| Compound | Space group | Case | Method | Result | observed |
|---|---|---|---|---|---|
| cesium hydride (CsH) | Pm-3m | under biaxial strain of +2% in the (111) plane | r2SCAN | mean electron mass 0.42 electron masses | - |
| C5H12N2S | P2_1/c | - | r2SCAN+D4 | hole mass (harmonic mean over directions) 3.328 m_e | - |
| γ-titanium aluminide | - | - | PBEsol | energy of formation -0.41 eV per atom | formation enthalpy = -72.7 kJ/mol |
| Nb3FeCu | Fmmm | - | SOGGA | theoretical band gap 0.00 eV | - |
| K2SI3Br3 | Fmm2 | - | PBEsol | mean electron mass 0.22 electron masses | - |
| CuRh3Sc4 | P4/mmm | - | LDA | volume 15.8 Å³ per atom | - |
| ordered Mg0.25Cd0.5Hg0.25S | I-42m | +0.8% uniaxial strain parallel to [100] | PBEsol | onset of strong absorption (10 per μm) 2.607 eV; reflectance at 589 nm 22.36 %; refractive index at 589 nm 2.760; extinction coefficient at 589 nm 0.285; refractive index at 193 nm 2.108; extinction coefficient at 193 nm 1.514 | - |
| In3GaBN5 | R3m | - | HSE06 | theoretical band gap 1.08 eV | - |